Calculated properties

r2SCAN+SOC gives a neutral zinc-on-tantalum antisite defect (Zn_Ta) in ZnMoTa2 in P4/mmm, No. 123 (supercell of 32 atoms) an average DOS within approximately ±0.4 eV of the Fermi level of 0.545 states/eV per atom.

r2SCAN+SOC predicts that silver on the magnesium site (Ag_Mg) in MgNaSb in P4/nmm, No. 129 (1 in every 16 substituted) (remark: doubtful: it includes the strain energy of another functional's geometry) has a substitution energy E_sub of 1.30 eV.

hybrid DFT (HSE06) predicts that a neutral He interstitial in Ti3WAl2 in P4/mmm (24-atom cell) has an average DOS within approximately ±0.4 eV of the Fermi level of 0.442 states/eV per atom.

PBEsol+D3(BJ) gives ordered BaS0.2Se0.8 in Immm, No. 71 (remark: doubtful) an electron effective mass of 0.38 m_e.

hybrid DFT (HSE06) predicts that a neutral antimony-on-tin antisite defect (Sb_Sn) in SnGaZnSb3 in Imm2, No. 44 (30-atom host supercell, chemical potentials taken from the elemental phases) (remark: doubtful: it includes the strain energy of another functional's geometry) has a ΔE_f of 1.00 eV.

DFT (PBEsol) gives a (100) slab of BiAuMgTe3 in P2_1/m, No. 11 (8.4 Å slab) a surface energy γ of 0.17 J m⁻².

vdW-DF3-opt2 predicts that a (010) slab of Ir2Ca3Ge4 in C2/m, No. 12 (4.3 Å slab) (remark: doubtful: it includes the strain energy of another functional's geometry) has a surface energy γ of 1.14 J m⁻².

hybrid DFT (HSE06) gives a (001) slab of GaTi2 in Cmcm, No. 63 (11.3 Å slab) a work function φ of 4.28 eV.

r2SCAN+SOC predicts that the (110) surface of Ir2InGa in P4/mmm (10.5 Å film) has an average DOS within approximately ±0.2 eV of the Fermi level of 0.531 states/eV per atom.

HISS predicts that the (010) surface of LiVF6 in C2/m (10.8 Å film) has a calculated band gap of 5.42 eV.

hybrid DFT (HSE06) predicts that the (100) surface of AuCu2Zn in I-4m2 (7.5 Å film) has an average DOS within approximately ±0.2 eV of the Fermi level of 0.244 states/eV per atom.

rMS-RPBEl predicts that the (0001) surface of NbRu3 in P63/mmc (8.7 Å film) has an average DOS within approximately ±0.2 eV of the Fermi level of 0.958 states/eV per atom.

DFT (PBEsol) predicts that the (100) surface of NbWB in Cmcm (4.9 Å film) has a surface energy γ of 4.24 J m⁻².

DFT (LDA) gives a (110) slab of Co4Mn in I4/m, No. 87 (11.6 Å slab) a calculated band gap of 0.00 eV.

DFT (PBEsol) predicts that Ru3Mo2W in P-6m2, No. 187 has an elastic constant C33 of 592.3 GPa, an elastic constant C44 of 121.7 GPa, a Hill-averaged Poisson ratio of 0.313, a longitudinal sound velocity v_l (polycrystalline) of 6.110 km/s, a v_t (polycrystal) of 3.187 km/s and a Θ_D (elastic) of 436.6 K.

DFT (PBEsol) gives a (11-20) slab of ordered Rb0.5K2.5P in P3m1, No. 156 (11.3 Å slab) a surface energy γ of 0.25 J m⁻².

DFT (r2SCAN) gives a neutral Si vacancy in Ba3SiO in Imma (30-atom cell) a total magnetization of the cell of 1.926 μB and a max. atomic spin moment m_s of 0.090 μB.

hybrid DFT (HSE06) gives a (001) slab of CuPt2 in I4/mmm, No. 139 (5.6 Å slab) a work function φ of 5.93 eV.

MACE-MPA-0+D3(BJ) (machine-learned potential) predicts that the (101) surface of Rb2TeBr6 in I4/m (6.2 Å film) has a surface energy γ of 0.16 J m⁻².

HSE06+D3 gives H2HgNBr in Pmma, No. 51 a theoretical density of 5.939 g cm⁻³, an average nearest-neighbor distance of 1.527 Å, a unit-cell parameter a of 6.854 Å, a unit-cell edge length b of 4.528 Å, a lattice parameter c of 5.343 Å and an average nearest-neighbor distance around Br (CN = 2) of 2.474 Å. As measured, H2HgNBr (Pmma) has a = 6.761 Å (on the paper's own axes).

hybrid DFT (HSE06) predicts that a (11-20) slab of In5N2As2Sb in R3m, No. 160 (6.0 Å slab) has an electron affinity (EA) of 4.39 eV.

DFT (r2SCAN) predicts that a neutral carbon monovacancy (V_C) (next to 2 Ta and 4 Ti) in TaTi3C2 in R-3m, No. 166 (24-atom host supercell, chemical potentials taken from the elemental phases) has a ΔE_f of 2.99 eV.

hybrid DFT (HSE06) predicts that a (10-10) slab of Cd6S2Se3Te in P31m, No. 157 (12.9 Å slab) has a calculated minimum direct band gap of 2.238 eV.

hybrid DFT (HSE06) predicts that gallium on the aluminum site (Ga_Al) (site 1 of 3) in ordered In0.25Al0.75N in R3m, No. 160 (1 in every 12 substituted) has a calculated maximum bandgap in the neighbourhood of the Fermi energy of 2.482 eV and a calculated occupied-unoccupied gap of 2.482 eV.